First-principles data

Task: estimate the PBE result for a two-dimensional crystal of TaMo₂S₅Se.
Answer: density of states within about 0.2 eV of the Fermi level 0.340 states/eV per atom

Task: estimate the PBEsol result for KScSn2O6 (space group P4/mmm) (on the lattice of KGdSn2O6).
Answer: calculated smallest direct gap 1.971 eV

Q: What does LAK give for Ni₄GeSi (space group Pmn2₁, orthorhombic)?
A: The density of states within about 0.4 eV of the Fermi level is 0.412 states/eV per atom.

Q: What does PET-MAD-S 1.6 (machine-learned potential) give for GaIn₂As₂Sb (space group I4mm, tetragonal)?
A: The lowest optical phonon at the zone centre (negative if imaginary) is -98.02 cm⁻¹.

Q: What does PBEsol give for SnSi₃O₈ (space group C2, monoclinic) (+3% strain applied along the [010] axis)?
A: The longest distance from O to its first shell of neighbours is 1.635 Å and the mean transverse strain is 0.056 %.

Q: What does PBEsol give for Ge₂Bi₂Te₅ (space group Cm, monoclinic) (remark: doubtful: it includes the strain energy of another functional's geometry)?
A: The energy of formation is -0.08 eV/atom.
In experiments on Ge2Bi2Te5 (P-3m1), the formation enthalpy is -210 kJ/mol (powder, 298 K, EMF of concentration cells).

Q: What does r²SCAN give for WHfN₂ (space group Cm, monoclinic)?
A: The calculated band gap is 0.00 eV.

Q: What does MACE-MPA-0 (machine-learned potential) give for Al₃La₃N₂O₆ (space group Cm, monoclinic) (uniaxial [010] strain of +3%, laterally clamped)?
A: The energy relative to the unstrained cell is 8.385 meV/atom and the uniaxial stress, positive in tension is 5.705 GPa.

Q: What does PBE give for CoNiSi (space group F-43m)?
A: The net moment is 0.53 μB/atom.

Q: What does RPBE give for a two-dimensional crystal of chromium ditelluride?
A: The net moment is 0.00 μB/atom.

Task: estimate the PBE result for CaF2-type Ga₂Pt (fixed PtAl₂ cell).
Answer: density of states within about 0.2 eV of the Fermi level 0.389 states/eV per atom, mean Fermi velocity 10.46 10⁵ m/s, shear modulus (Hill average) 17.09 GPa, Young's modulus (Hill average) 49.21 GPa, elastic constant C11 155.3 GPa and elastic constant C12 126.6 GPa

Task: estimate the PBE+D4 result for In₂B₄N₃P₃ (space group Cm, monoclinic).
Answer: calculated band gap 0.00 eV